Q: What does r²SCAN give for GaPd5Zr in P4/mmm?
A: The bulk modulus K is 167 GPa.

Q: What does GGA-PBEsol give for Pd2Co7Y3 in R-3m?
A: The bulk modulus K is 146 GPa.

Task: estimate the GGA-PBEsol result for UAsTe in P4/nmm.
Answer: bulk modulus K 84 GPa

Task: estimate the PET-MAD-S 1.6 (machine-learned potential) result for ordered Mg0.4Hg0.6Se in I-4m2.
Answer: bulk modulus K 47 GPa

Q: What does MACE-MPA-0 (machine-learned potential) give for CoPtGeSi in P4mm?
A: The bulk modulus K is 174 GPa.

Q: What does GGA-PBEsol give for Cu5Pd in P-62m?
A: The bulk modulus K is 173 GPa.

Q: What does PET-OMat-S (machine-learned potential) give for ZnAu in P4/mmm (on the lattice of TaAu)?
A: The bulk modulus K is 72 GPa.
In the lab, unstrained ZnAu (Pm-3m) shows a bulk modulus of 138.4 GPa (single crystal, from measured elastic constants).

Task: estimate the r²SCAN result for HfLi2K2Te4 in C2/m.
Answer: bulk modulus K 26 GPa

Q: What does rVV10 give for C12H14N2O2Se4 in P21/c?
A: The bulk modulus K is 13 GPa.

Q: What does rigid-ion Morse (force field) give for ZnCa2O3 in P-3m1?
A: The bulk modulus K is 131 GPa.

Task: estimate the r²SCAN result for MgCd2SSe2 in P-3m1.
Answer: bulk modulus K 73 GPa

Q: What does LDA give for Fe2Ir2Co2GaSi in P-4m2?
A: The bulk modulus K is 252 GPa.

Task: estimate the r²SCAN result for InHf2Te4 in P2/m.
Answer: bulk modulus K 26 GPa

Task: estimate the PET-OMAD-S (machine-learned potential) result for VNb2Ta2N5 in P-6m2.
Answer: bulk modulus K 310 GPa

Q: What does r²SCAN give for AlCr2ZrC2 in P63/mmc (on the lattice of TiCr2AlC2)?
A: The bulk modulus K is 228 GPa.

Q: What does MACE-MPA-0 (machine-learned potential) give for Pd2PtFeMn2 in P4mm (remark: not the ground state)?
A: The bulk modulus K is 158 GPa.

Task: estimate the HSE result for GaBiCl6 in R-3 (on the lattice of BiAlCl6).
Answer: bulk modulus K 28 GPa

Q: What does SevenNet-0 (machine-learned potential) give for Cr4LuC4 in I4/m?
A: The bulk modulus K is 166 GPa.

Q: What does GGA-PBEsol give for TaIr3 in I4/mmm?
A: The bulk modulus K is 352 GPa.

Q: What does GGA-PBEsol give for In2AlAs3 in P-3m1?
A: The bulk modulus K is 77 GPa.

Task: estimate the PET-OMat-S (machine-learned potential) result for Ni2Pt2Co3Mn in P-4m2.
Answer: bulk modulus K 146 GPa

Q: What does HSE give for Sb2B2P3As in P3m1?
A: The bulk modulus K is 60 GPa.

Task: estimate the GGA-PBEsol result for GaTi4C2O in P-6m2.
Answer: bulk modulus K 187 GPa

Task: estimate the GGA-PBEsol result for GaCu2PtSc4 in R-3m.
Answer: bulk modulus K 107 GPa